CN (Pnnm), -0.5% biaxial strain in the (010) plane by TASK => computed lowest direct bandgap 5.188 eV
IF5 (Cmc21) by rVV10 => computed lowest direct bandgap 4.087 eV
BiSc2NaO6 (R3) by HSE06 => computed lowest direct bandgap 3.307 eV
LaAcNa2Se4 (P2/m) by DD-RSH-CAM => computed lowest direct bandgap 3.472 eV
VCsBr6 (C2/m), at the lattice parameters of CsVCl6 by TASK => computed lowest direct bandgap 0.448 eV
B20 RuGe, under uniaxial strain of -3% in the [001] direction, other dimensions fixed by SOGGA (remark: doubtful: the gap is so narrow that the bands may be crossed or inverted) => computed lowest direct bandgap 0.217 eV [measured: unstrained RuGe (B20 cubic, P213): band gap 0.15 eV (ceramic, electrical resistivity)]
SnRbS2F (P21/m) by HSE06 => computed lowest direct bandgap 3.014 eV
beta-GaSe (P63/mmc) by PBEsol+D3(BJ) => computed lowest direct bandgap 0.837 eV [measured: smallest direct gap 1.97 eV (powder, diffuse reflectance)]